Computed values

ErCo2B2 (space group I4/mmm), (001) surface, no spin | DFT (r2SCAN) | surface energy 2.11 J/m2
Ge1 Mn5(010) surface (space group Cmmm) | DFT (r2SCAN) | surface energy 1.58 J/m2
VO2(B) (space group C2/m), element: V | PBEsol+U+V | mean U by linear response 6.77 eV | mean V to the ligands by linear response 1.40 eV | d share of the valence-band top by PBEsol+U+V 43 %
YMoO3 (space group Pnma) | DFT (r2SCAN) | formation energy -2.81 eV/atom
B2 Ta3 (space group P4/mbm) | DFT (r2SCAN) | shear strain at the peak stress 25 % | ideal shear strength of the (001) planes along a 39.2 GPa
MnFePd6 (space group P4/mmm) | DFT (r2SCAN) | volume 14.6 Å³/atom
O8 Ta3(201) surface (space group Pmma) | DFT (r2SCAN) | surface energy 0.65 J/m2
spinel dicobalt silicate | hybrid DFT (HSE06) | volume 9.6 Å³/atom [experiment: Co2SiO4 (Pnma): volume 10.62 Å³/atom (diffraction)]
Ga1 In1 O5 Zn2 (space group P63/mmc) | hybrid DFT (HSE06) | computed least direct gap 3.06 eV [experiment: band gap 3.23 eV (powder, optical gap)]
In1 Nb6 Pt1 (space group Pm-3) | DFT (r2SCAN) | density 10.04 g/cm³ | energy above competing phases 35 meV/atom | cohesive energy 6.08 eV/atom | states at Fermi level 1.54 per eV per atom
NaInTe2 (space group I4/mcm) | r2SCAN+rVV10 | volume 30.8 Å³/atom [experiment: volume 31.53 Å³/atom (diffraction)]
Ag2 In2 S3 Se1 (space group C2) | derived from the RPA on the volume (on r2SCAN's orbitals) | density by the RPA 5.12 g/cm³
Fe1 Mg3 O6 (space group P1) | DFT (r2SCAN) | formation energy -2.10 eV/atom
Ge1 Li2 Te3 (space group Cc) | hybrid DFT (HSE06) | computed band gap 1.37 eV
Al1 Ga1 Te4 Zn1 (space group I-4) | r2SCAN+rVV10 | volume 30.2 Å³/atom
N6 Nb2 Pm3 (space group I4/mmm) | PBEsol+DMFT at 600 K (remark: 4f levels left out) | magnetic ions' share of the states at the poorer edge of the gap by DMFT, taken as 0 if there is no gap or a wide band sets it 0.00 %
Ca1 F4 Mg1 (space group C2/c) | hybrid DFT (HSE06) | computed band gap 9.29 eV
O9 Sr2 V3 (space group Cc) | r2SCAN+U | volume 13.2 Å³/atom
Mn2ZnN (space group Cmcm) | DFT (r2SCAN) | shear modulus 76 GPa | Young's modulus 184 GPa
Ag2GeS3 (space group Cmc21) | AMSET (on r2SCAN's bands) | mobility of electrons in the cell 245.2 cm²/(V s) | mobility of holes in the cell 14.9 cm²/(V s)
C1 Ga1 Ta3 (space group Cmcm) | DFT (r2SCAN) | formation energy -0.56 eV/atom
Al1 O9 Ta3 (space group C2/c) | G0W0 from HSE06 | least direct gap by G0W0 from HSE06 6.22 eV | excess of the least direct gap over the band gap by G0W0 from HSE06 0.07 eV
double perovskite barium nickel tungstate | r2SCAN+U | formation energy -2.62 eV/atom
C5 Ca4 Co2 Ni1 (space group C2/m) | DFT (r2SCAN) (remark: the magnetic order is undecided) | magnetic moment 0.07 μB/atom
As2 Ce3 N2 (space group C2/m) | DFT (r2SCAN) | shear modulus 43 GPa | Young's modulus 111 GPa
K2Al2Sb2O7 (space group P-3m1) | DFT (r2SCAN) | magnetic moment 0.00 μB/atom
zinc orthosilicate-II | DFT (r2SCAN) | shear modulus 47 GPa | Young's modulus 127 GPa
Mn3 Pt1 (space group P63/mmc) | DFT (r2SCAN) | magnetic moment 0.92 μB/atom
Sn2 Sr1 Zn1(111) surface (space group Cmcm) | DFT (r2SCAN) | surface energy 0.53 J/m2
Co1 Mn1 (space group P4/mmm) | revTPSS | formation energy -0.13 eV/atom
Bi3 Cu1 Zr5(0001) surface (space group P63/mcm) | DFT (r2SCAN) | surface energy 1.29 J/m2
lithium calcium orthosilicate (space group I-42m) | hybrid DFT (HSE06) | volume 10.3 Å³/atom [experiment: volume 10.33 Å³/atom (diffraction)]